Computed values

Ag2NiSnS4 (I-4) by HSE06 -> net magnetic moment 0.00 μB per atom
Ta3Nb2CN4 (P3m1) by HSE06 -> calculated band gap 0.00 eV
W2IrCo2Si4 (P3m1) by PBEsol (remark: without LO-TO splitting) -> highest zone-center phonon frequency 368 cm⁻¹
In3GaTeSe3 (Pm), Pm order with 39% unlike pairs by rev-vdW-DF2 -> volume 30.3 Å³ per atom
Ti5WCu4 (P4/mmm), on the lattice of Ti5WRu4 by PBEsol -> mean distance to the nearest neighbour 2.652 Å, mean distance from the Cu site to its 8 nearest neighbours 2.654 Å
MgBe3Se4 (P-43m), biaxially strained by -3% in the (001) plane by GFN1-xTB (tight binding) -> energy relative to the unstrained cell 14.32 meV/atom, mean in-plane stress, positive in tension -4.242 GPa
BaHfAsPO8 (Cm), biaxially strained by +2.4% in the (100) plane by mBJ (remark: doubtful) -> hole mass (harmonic mean over directions) 5.865 m_e
MgCu2WN4 (I-42m), ε_[100] = +1.5%, uniaxial by PBEsol+DMFT -> largest lasting moment of a d shell in the paramagnet 0.025 μB, largest instantaneous moment of a d shell 0.489 μB, mass enhancement of the quasiparticles 1.014
hexaindium heptasulfide (P2_1/m), ε_[010] = -0.8%, uniaxial by HSE06 -> calculated band gap 0.83 eV [expt.: unstrained In6S7 (P21/m): band gap 0.64 eV (single crystal, electrical conductivity and Hall coefficient against temperature)]
CsMg2Cd2As3 (P4mm) by rSCAN (remark: doubtful: it includes the strain energy of another functional's geometry) -> formation energy -0.59 eV per atom
LaCuIn (P6_3/mmc), keeping the LaZnIn lattice by PBEsol -> density of states within about 0.2 eV of the Fermi level 1.082 states/eV per atom
C4H10N2O4 (Pccn), biaxially strained by -2% in the (010) plane by PET-MAD-S 1.6+D3(BJ) (machine-learned potential) -> energy relative to the unstrained cell 0.632 meV/atom, mean in-plane stress, positive in tension -0.628 GPa